First-principles data

When rhombohedral As3P (R-3m) is calculated with LDA, the Hill-averaged shear modulus G_H is 46.01 GPa, the Hill Young's modulus E_H is 111.2 GPa, the stiffness matrix element C11 is 157.6 GPa, the stiffness matrix element C12 is 48.31 GPa, the stiffness matrix element C13 is 36.01 GPa and the stiffness matrix element C33 is 67.97 GPa. When monoclinic Fe3Ni4 (C2/m) is calculated with EAM (force field), the Hill-averaged shear modulus G_H is 98.15 GPa, the Hill Young's modulus E_H is 257.1 GPa, the Hill-averaged Poisson ratio is 0.310, the longitudinal sound speed in the polycrystalline material is 6.304 km s⁻¹, the transverse acoustic velocity v_T in polycrystalline form is 3.310 km s⁻¹ and the Debye temperature derived from elastic moduli is 500.9 K. When diamond-cubic Ge (Fd-3m) is calculated with PBE, the Hill-averaged shear modulus G_H is 43.29 GPa, the Hill Young's modulus E_H is 104.3 GPa, the stiffness matrix element C11 is 102.8 GPa, the stiffness matrix element C12 is 36.75 GPa, the stiffness matrix element C44 is 51.88 GPa and the Hill-averaged Poisson ratio is 0.204. Experimentally, it has a shear modulus of 53.82 GPa (cubic, 298 K), a Young's modulus of 131.6 GPa (isotropic aggregate from single-crystal elastic data), a C11 of 124 GPa (diamond, 298 K, ultrasound), a C12 of 48.3 GPa (diamond, 300 K), a C44 of 66.7 GPa (diamond, 298 K) and a Poisson's ratio of 0.278 (diamond cubic, 125 to 375 K). When 3C-SiC is calculated with LDA, the Hill-averaged shear modulus G_H is 200.7 GPa, the Hill Young's modulus E_H is 465.9 GPa, the stiffness matrix element C11 is 411.1 GPa, the stiffness matrix element C12 is 137.7 GPa, the stiffness matrix element C44 is 259.6 GPa and the Hill-averaged Poisson ratio is 0.161. Experimentally, it has a shear modulus of 191 GPa (β), a Young's modulus of 450 GPa (polycrystal, CVD, average of commercial grades), a C11 of 390 GPa (cubic), a C12 of 142 GPa (cubic), a C44 of 236 GPa and a Poisson's ratio of 0.16 (β, cubic, polycrystal, CVD material). When rhombohedral MoSi7C8 (R3m) is calculated with PET-OMAD-S (machine-learned potential), the Hill-averaged shear modulus G_H is 139.9 GPa, the Hill Young's modulus E_H is 344.6 GPa, the stiffness matrix element C11 is 422.0 GPa, the stiffness matrix element C12 is 116.5 GPa, the stiffness matrix element C13 is 88.81 GPa and the stiffness matrix element C33 is 493.3 GPa. When triclinic Ba2PbAs2O8 (P1) is calculated with SevenNet-0 (machine-learned potential), the Hill-averaged shear modulus G_H is 18.98 GPa, the Hill Young's modulus E_H is 48.19 GPa, the maximum phonon frequency at Γ (simulation cell) is 816.0 cm-1, the formation energy referenced to the C2 phases of Pb3As2O8 and Ba3As2O8 is 1.9 meV per atom, the Hill-averaged Poisson ratio is 0.270 and the longitudinal sound speed in the polycrystalline material is 3.238 km s⁻¹. We ran PET-OMat-S+D3(BJ) (machine-learned potential) on rhombohedral In3Ga2As3Sb2 (R3m) and found that its Hill-averaged shear modulus G_H is 24.25 GPa, its Hill Young's modulus E_H is 62.82 GPa, its stiffness matrix element C11 is 86.28 GPa, its stiffness matrix element C12 is 34.26 GPa, its stiffness matrix element C13 is 29.93 GPa and its stiffness matrix element C33 is 99.88 GPa. We ran EAM (force field) on trigonal CoCuAl (P3m1) (remark: doubtful: it relaxed to a cell whose proportions differ from the given one's by over 8%) and found that its Hill-averaged shear modulus G_H is 30.16 GPa, its Hill Young's modulus E_H is 80.69 GPa, its stiffness matrix element C11 is 133.7 GPa, its stiffness matrix element C12 is 60.82 GPa, its stiffness matrix element C13 is 49.49 GPa and its stiffness matrix element C33 is 159.0 GPa.